crystal	space group	system	method	remark	result	experiment
hexagonal WS2	P63/mmc, hexagonal	shear strain of +3% between the [11-20] and [0001] directions	PET-OMat-S+D3(BJ) (machine-learned potential)	-	strain energy 0.649 meV per atom; τ_shear 0.366 GPa	-
orthorhombic VWO5	Pmm2, orthorhombic	-	DFT (PBE)	-	near-Fermi-level density of states (DOS, window half-width ≈ 0.4 eV) 0.243 states/eV per atom; degree of spin polarisation around EF 22.43 %; largest local spin magnetic moment μ_spin 0.567 μB	-
monoclinic MgHfO3	C2/m, monoclinic	-	MACE-MPA-0 (machine-learned potential)	without LO-TO splitting	top zone-centre optical mode 706 cm⁻¹	-
trigonal HfCrCN	P3m1, trigonal	-	r2SCAN meta-GGA	-	calculated Eg 0.00 eV	-
orthorhombic TaNbO5	Pmn21, orthorhombic	-	DFT-LDA	doubtful: it includes the strain energy of another functional's geometry	ΔHf -3.11 eV/atom	-
cubic Cr3Si	Fm-3m, cubic	biaxial ε∥ = +2%, (110) plane	MACE-MPA-0 (machine-learned potential)	-	volume 11.6 A^3/atom	unstrained Cr3Si (Pm-3n): volume 11.81 Å³/atom (diffraction)
trigonal ordered In0.25Ga0.75S	P3m1, trigonal	-	PBE+D4	-	reciprocal of the direction-averaged inverse hole effective mass 0.374 m₀	-
BO2N	-	sheet, +1% uniaxial strain in its plane, at right angles to a shortest lattice vector	GLLB-SC	-	calculated Eg (direct) 1.831 eV	-
monoclinic ordered W0.5Mo0.5O3	Pm, monoclinic	+2% biaxial strain in (001), no Poisson relaxation	DFT-LDA	doubtful	reciprocal of the direction-averaged inverse hole effective mass 1.810 m₀	-
trigonal HfMo2ReS8	P3m1, trigonal	uniaxial [0001] strain of -3%	PBE+D3(BJ)	-	net magnetic moment μ 0.04 μ_B/atom	-
monoclinic BiPd	P21/c, monoclinic	-	r2SCAN meta-GGA	-	near-Fermi-level density of states (DOS, window half-width ≈ 0.4 eV) 0.438 states/eV per atom; energy relative to the Cmc21 phase -4.73 meV per atom	-
hexagonal ordered Ta0.5Nb0.5Co3	P-6m2, hexagonal	biaxial ε∥ = -1.2%, (0001) plane	DFT (PBEsol)	-	lattice strain perpendicular to the (0001) planes 0.750 %	-
hexagonal GaN	P63/mmc, hexagonal	-	DFT-LDA	-	isotropic shear modulus μ (Hill approximation) 94.07 GPa; polycrystalline Young's modulus (Hill) 239.9 GPa; E − EWZ 249.8 meV per atom; Hill-averaged Poisson ratio 0.275; polycrystalline longitudinal sound velocity 6.931 km/s	GaN (P63mc): shear modulus 120 GPa (isotropic average), Young's modulus 308 GPa (single crystal), longitudinal speed of sound 7.8 km/s (from the single-crystal elastic constants); GaN (wurtzite, P63mc): Poisson's ratio 0.23
monoclinic BiSc6InN8	C2/m, monoclinic	-	DFT (PBEsol)	-	average distance from the Bi site to its 6 nearest neighbors 2.365 Å	-
tetragonal PtPbSeTe	P4/mmm, tetragonal	-	r2SCAN meta-GGA	-	volume 24.8 A^3/atom	-
monoclinic ordered Sn0.25Ge0.75O2	P2, monoclinic	uniaxial [001] strain of +1%	PET-OMat-S (machine-learned potential)	-	strain energy 0.881 meV per atom; axial stress under uniaxial loading (tensile positive) 2.768 GPa	-